First-principles data

Q: What does DFT-r2SCAN give for AuPtSe2 [#10]?
A: The near-Fermi-level density of states (DOS, window half-width ≈ 0.2 eV) is 0.242 states/eV per atom.

Task: estimate the TASK result for ZnRh5Ni4 [#123].
Answer: near-Fermi-level density of states (DOS, window half-width ≈ 0.2 eV) 1.358 states/eV per atom

Q: What does DFT-PBEsol give for InCo2MnN [#123]?
A: The near-Fermi-level density of states (DOS, window half-width ≈ 0.2 eV) is 1.054 states/eV per atom, the DOS spin polarization near E_F is -14.28 %, the G_Hill is 73.41 GPa, the Hill Young's modulus E_H is 189.8 GPa, the elastic stiffness constant C11 is 319.0 GPa and the elastic stiffness constant C12 is 149.3 GPa.

Q: What does DFT (LDA) give for Cu3Au-type Pt3Zr?
A: The near-Fermi-level density of states (DOS, window half-width ≈ 0.2 eV) is 0.162 states/eV per atom.

Task: estimate the DFT-PBEsol result for SnCd4S2Se3 [#166].
Answer: near-Fermi-level density of states (DOS, window half-width ≈ 0.2 eV) 0.127 states/eV per atom

Q: What does DFT (LDA) give for Sn4CuLiZrHf [#25]?
A: The near-Fermi-level density of states (DOS, window half-width ≈ 0.2 eV) is 0.481 states/eV per atom.

Q: What does DFT-r2SCAN give for PbNb5 [#65] (shear strain of +3.6% between the [001] and [100] directions)?
A: The near-Fermi-level density of states (DOS, window half-width ≈ 0.2 eV) is 0.785 states/eV per atom, the energy relative to the unstrained structure is 5.562 meV per atom and the τ_shear is 2.687 GPa.

Q: What does DFT-PBEsol give for AlB2-type CrB2 (ε_biax = +2% in the (0001) plane)?
A: The near-Fermi-level density of states (DOS, window half-width ≈ 0.2 eV) is 0.842 states/eV per atom, the Fermi-surface average of v_F is 2.805 10⁵ m/s, the DOS spin polarization near E_F is 37.23 %, the maximum atom-resolved spin moment is 0.276 μB, the energy relative to the unstrained structure is 6.040 meV per atom and the average of the two in-plane principal stresses (tension taken as positive) is 8.462 GPa.
In the lab, unstrained CrB2 (hexagonal C32 (AlB2-type), P6/mmm) shows an ordered moment of 0.5 μB (single crystal, for Cr, neutron scattering).

Q: What does DFT-PBEsol give for CoNi2Si2 [I4/mmm] (on the lattice of WNi2Si2)?
A: The near-Fermi-level density of states (DOS, window half-width ≈ 0.2 eV) is 0.746 states/eV per atom, the DOS spin polarization near E_F is -6.71 % and the maximum atom-resolved spin moment is 0.809 μB.

Q: What does HSE12 give for AgPd2Ca2 [#15]?
A: The near-Fermi-level density of states (DOS, window half-width ≈ 0.2 eV) is 0.261 states/eV per atom.

Task: estimate the DFT-PBEsol result for HfTi2CrN4 [#65] (-1% axial strain in the [010] direction).
Answer: near-Fermi-level density of states (DOS, window half-width ≈ 0.2 eV) 0.382 states/eV per atom, DOS spin polarization near E_F -21.42 %, maximum atom-resolved spin moment 1.417 μB, energy relative to the unstrained structure 1.832 meV per atom and longitudinal stress in uniaxial tension (+) or compression (−) -6.139 GPa

Task: estimate the DFT (LDA) result for Al4CuNb5 [#123] (ε_biax = -0.8% in the (110) plane).
Answer: near-Fermi-level density of states (DOS, window half-width ≈ 0.2 eV) 0.609 states/eV per atom

Task: estimate the DFT-HSE06 result for MnNb7 [#139].
Answer: near-Fermi-level density of states (DOS, window half-width ≈ 0.2 eV) 0.829 states/eV per atom

Task: estimate the DFT-PBEsol result for Co2ZrSb2 [#164].
Answer: near-Fermi-level density of states (DOS, window half-width ≈ 0.2 eV) 0.783 states/eV per atom

Q: What does DFT-HSE06 give for Ga3Cd2ZnV [#12]?
A: The near-Fermi-level density of states (DOS, window half-width ≈ 0.2 eV) is 0.251 states/eV per atom.

Q: What does OFR2 give for Ti2SrEuO6 [#121]?
A: The near-Fermi-level density of states (DOS, window half-width ≈ 0.2 eV) is 0.972 states/eV per atom, the DOS spin polarization near E_F is 87.83 % and the maximum atom-resolved spin moment is 6.253 μB.

Task: estimate the DFT (LDA) result for Ti4NbN4 [I4/m].
Answer: near-Fermi-level density of states (DOS, window half-width ≈ 0.2 eV) 0.488 states/eV per atom

Q: What does DFT-PBEsol give for Zn2Sn2BiAsSb2 [P1] (+2.4% uniaxial strain along [001])?
A: The near-Fermi-level density of states (DOS, window half-width ≈ 0.2 eV) is 0.052 states/eV per atom, the energy relative to the unstrained structure is 3.259 meV per atom and the longitudinal stress in uniaxial tension (+) or compression (−) is 1.474 GPa.

Task: estimate the DFT-PBEsol result for LuCaSi2 [#38].
Answer: near-Fermi-level density of states (DOS, window half-width ≈ 0.2 eV) 0.504 states/eV per atom, Fermi-surface average of v_F 4.111 10⁵ m/s, G_Hill 55.80 GPa, Hill Young's modulus E_H 135.1 GPa, Poisson's ratio (Hill) 0.211 and polycrystalline longitudinal sound velocity 5.316 km/s

Task: estimate the r2SCAN+SOC result for CuIr7 [Fm-3m] (-1% biaxial strain in the (001) plane).
Answer: near-Fermi-level density of states (DOS, window half-width ≈ 0.2 eV) 1.140 states/eV per atom

Q: What does DFT-PBEsol give for Na2FeH4 [I4/mmm]?
A: The near-Fermi-level density of states (DOS, window half-width ≈ 0.2 eV) is 0.480 states/eV per atom, the DOS spin polarization near E_F is -80.61 %, the G_Hill is 34.57 GPa, the Hill Young's modulus E_H is 80.06 GPa, the elastic stiffness constant C13 is 17.13 GPa and the elastic stiffness constant C33 is 75.52 GPa.

Task: estimate the PBEsol+SOC result for L21 GaMnCo2.
Answer: near-Fermi-level density of states (DOS, window half-width ≈ 0.2 eV) 0.559 states/eV per atom, maximum atom-resolved spin moment 2.661 μB and maximum absolute local orbital moment 0.017 μB
In experiments on it, the ordered moment is 3 μB (L21, for Mn).

Q: What does DFT-r2SCAN give for ZrAgGe [I4/mmm] (on the lattice of ZrCuGe)?
A: The near-Fermi-level density of states (DOS, window half-width ≈ 0.2 eV) is 0.237 states/eV per atom.

Task: estimate the DFT-PBEsol result for Sr2IrPt3In4 [P-4m2] (at 1.5 GPa).
Answer: near-Fermi-level density of states (DOS, window half-width ≈ 0.2 eV) 0.497 states/eV per atom